First-principles data

We ran SevenNet-l3i5 (machine-learned potential) on Ga2In3P2Sb3 (space group R3m) (-1% [0001] uniaxial strain) (remark: without LO-TO splitting) and found that its highest Γ-point phonon frequency is 313 1/cm.
We ran PET-OMat-S (machine-learned potential) on WNb3 (space group Pm-3n) (shear strain of +1.12% between the [001] and [110] directions) (remark: without LO-TO splitting) and found that its highest Γ-point phonon frequency is 298 1/cm.
We ran r2SCAN on CoLuSi (space group P4/nmm) (remark: without LO-TO splitting) and found that its highest Γ-point phonon frequency is 374 1/cm.
We ran r2SCAN on BiLaO3 (space group R-3) (remark: without LO-TO splitting) and found that its highest Γ-point phonon frequency is 566 1/cm.
When GaAlCr6N2 (space group Fm-3m) is calculated with PET-OMat-S (machine-learned potential) (remark: without LO-TO splitting), the highest Γ-point phonon frequency is 648 1/cm.
We ran r2SCAN on AuAgS2 (space group C2/m) (remark: without LO-TO splitting) and found that its highest Γ-point phonon frequency is 330 1/cm.
We ran MACE-MPA-0 (machine-learned potential) on Mg4SSe3 (space group Cm) (remark: without LO-TO splitting) and found that its highest Γ-point phonon frequency is 295 1/cm.
We ran PBEsol on Ca2RhPt3 (space group R-3m) (+4.5% shear strain between [1-100] and [0001]) (remark: without LO-TO splitting) and found that its highest Γ-point phonon frequency is 249 1/cm.
We ran vdW-DF2 on Rb4ClBr3 (space group Pm-3m) (remark: without LO-TO splitting) and found that its highest Γ-point phonon frequency is 105 1/cm.
When SC16 GaAs (space group Pa-3) (+3% uniaxial strain along [001], other dimensions held) is calculated with SevenNet-l3i5 (machine-learned potential) (remark: without LO-TO splitting), the highest Γ-point phonon frequency is 208 1/cm. Experiment gives unstrained GaAs (F-43m) a highest zone-centre phonon of 267.5 cm⁻¹ (zone-centre TO phonon).
We ran r2SCAN on FeNb5 (space group P4/mmm) (-0.8% equibiaxial strain in (001)) (remark: without LO-TO splitting) and found that its highest Γ-point phonon frequency is 246 1/cm.
When A15 V3Ga (space group Pm-3n) (+5.4% shear strain between [110] and [001]) is calculated with r2SCAN (remark: without LO-TO splitting), the highest Γ-point phonon frequency is 267 1/cm.
When PtBaGe3 (space group I4mm) is calculated with r2SCAN (remark: without LO-TO splitting), the highest Γ-point phonon frequency is 204 1/cm.
We ran HSE06 on Ti2Si3C5 (space group P3m1) (remark: without LO-TO splitting) and found that its highest Γ-point phonon frequency is 873 1/cm.
We ran CHGNet 0.3.0 (machine-learned potential) on ZrMoC2 (space group R3m) (remark: without LO-TO splitting) and found that its highest Γ-point phonon frequency is 619 1/cm.
When MgRaPH (space group P3m1) (-1% equibiaxial strain in (0001)) is calculated with r2SCAN (remark: without LO-TO splitting), the highest Γ-point phonon frequency is 1049 1/cm.